wurtzite gallium nitride in No. 186, uniaxial strain ε = +0.5% along [11-20]
functional: Tersoff (force field)
remark: without LO-TO splitting
highest zone-center phonon frequency: 786 cm⁻¹
experiment: unstrained GaN (P63mc): highest zone-centre phonon = 692 cm⁻¹ (300 K, inelastic x-ray scattering)

PtSn4 in Ccce, +3% uniaxial strain along [001]
functional: GGA-PBEsol
remark: doubtful: the k-mesh, or the interpolation on it, may be too coarse
energy relative to the unstrained cell: 7.090 meV/atom
uniaxial stress, positive in tension: 3.343 GPa

fcc copper
functional: RPBE
volume: 12 Å³ per atom
experiment: volume = 11.49 Å³/atom (180 K, diffraction)

WO2 in P21/c
functional: r²SCAN
density of states within about 0.4 eV of the Fermi level: 0.149 states/eV per atom

CuIr in No. 123
functional: GGA-PBE
density of states within about 0.2 eV of the Fermi level: 1.561 states/eV per atom
mean Fermi velocity: 3.334 10⁵ m/s
Drude plasma energy (mean over directions): 7.347 eV
Drude plasma energy (in the basal plane): 8.014 eV
Drude plasma energy (along c): 5.787 eV
resistivity times mean free path, ρλ (mean over directions): 4.498 10⁻¹⁶ Ω m²

α-cristobalite GeO2 in P41212, +1.2% biaxial strain in the (001) plane
functional: PET-OMat-S (machine-learned potential)
remark: without LO-TO splitting
highest zone-center phonon frequency: 891 cm⁻¹
experiment: unstrained GeO2 (rutile-type, P42/mnm): highest zone-centre phonon = 873 cm⁻¹ (300 K, micro-Raman spectroscopy)

WSSe in No. 164, +1.5% uniaxial deformation along [11-20], cell otherwise fixed
functional: MS2
theoretical smallest direct gap: 1.661 eV
experiment: WSSe (alloy, P63/mmc): optical gap = 1.77 eV (1 layer, micro-photoluminescence peak)

HfZrO4 in P-4m2, -0.5% biaxial strain in the (001) plane
functional: MACE-MPA-0 (machine-learned potential)
energy relative to the unstrained cell: 0.980 meV/atom
mean in-plane stress, positive in tension: -2.740 GPa